Computed values

Q: What does r²SCAN give for NaNb$_8$C$_6$S$_4$ [P2/m]?
A: The heat of formation is -0.92 eV atom⁻¹.

Experimentally, Zn3(BO3)2 (Cc) has a volume of 11.16 Å³/atom (diffraction).
Q: What does r2SCAN+rVV10 give for Zn3(BO3)2 [Pnnm]?
A: The cell volume per atom is 9.4 Å3/atom.

Q: What does r²SCAN give for the Sr$_3$MgGe$_5$O$_{14}$ (10-10) surface [P321]?
A: The surface formation energy is 1.04 J/m².

Task: estimate the HSE result for Cd$_4$AuAl(BF$_4$)$_4$F$_{12}$ [P-1].
Answer: calculated bandgap energy 3.33 eV

Q: What does r²SCAN give for Cd3(BO3)N [R3m]?
A: The electronic part of the relative permittivity at the r²SCAN level is 5.23.

Q: What does r²SCAN give for Co$_5$Ni$_2$Pt$_5$ [P4/mmm]?
A: The D$_{calc}$ is 14.87 g/cc, the signed distance to the hull of all other phases (positive above) is 29 meV atom⁻¹, the E$_{coh}$ per atom is 5.22 eV atom⁻¹ and the N(E$_F$) is 0.82 per eV per atom.

Task: estimate the r2SCAN+rVV10 result for the HgGaBS$_4$ (1 0 0) surface [I-4].
Answer: semilocal ionisation potential IP = E$_{vac}$ − E$_V$ 6.83 eV and electron affinity χ from a semilocal functional 4.87 eV

Task: estimate the r2SCAN+rVV10 result for AgS [P6$_3$/mmc].
Answer: D$_{calc}$ 5.36 g/cc, signed distance to the hull of all other phases (positive above) 61 meV atom⁻¹, E$_{coh}$ per atom 3.16 eV atom⁻¹ and N(E$_F$) 0.29 per eV per atom

Q: What does r²SCAN give for LiAl$_7$O$_2$N$_6$ [P-3m1]?
A: The cell volume per atom is 10.0 Å3/atom.

Task: estimate the HSE result for K$_2$O$_2$ [P-62m].
Answer: calculated bandgap energy 4.09 eV

Task: estimate the r²SCAN result for the Sn$_5$O$_6$ (1 0 1) surface [P2$_1$].
Answer: surface formation energy 0.72 J/m²

Task: estimate the r2SCAN+rVV10 result for Cs$_2$RuIr$_7$Te$_{16}$ [Pm].
Answer: D$_{calc}$ 9.04 g/cc, signed distance to the hull of all other phases (positive above) 26 meV atom⁻¹, E$_{coh}$ per atom 4.34 eV atom⁻¹ and N(E$_F$) 0.25 per eV per atom

Q: What does the study of adsorption in BEEF-vdW (on RPBE's structures) give for the D03 Fe$_3$Ge (1 1 0) surface (slab: large)?
A: The BEEF-vdW ensemble spread of the N* binding energy is 0.30 eV, the BEEF-vdW ensemble spread of the O* binding energy is 0.20 eV and the BEEF-vdW ensemble uncertainty in the adsorption energy difference between N and O is 0.26 eV.

Task: estimate the HSE result for CsTcO4 [Pbcn].
Answer: calculated E$_g$^dir 5.02 eV

Q: What does r²SCAN give for the Na$_3$Cu$_4$O$_8$ (2 0 -1) surface [P-1]?
A: The surface formation energy is 0.24 J/m².

Q: What does r2SCAN+rVV10 give for TlNbO$_3$ [Fd-3m]?
A: The bulk modulus K is 142 GPa.